DFT results

r-boron nitride (R3m, No. 160), P = 4 GPa / MN12-SX / computed lowest direct band-gap energy E_dir: 6.369 eV; vs measured: BN (hexagonal (h-BN), P63/mmc): smallest direct gap = 6.45 eV (film, doped, 300 K, photocurrent excitation spectroscopy)
ScIn2AlN4 (Amm2, No. 38) / SCAN / computed lowest direct band-gap energy E_dir: 1.630 eV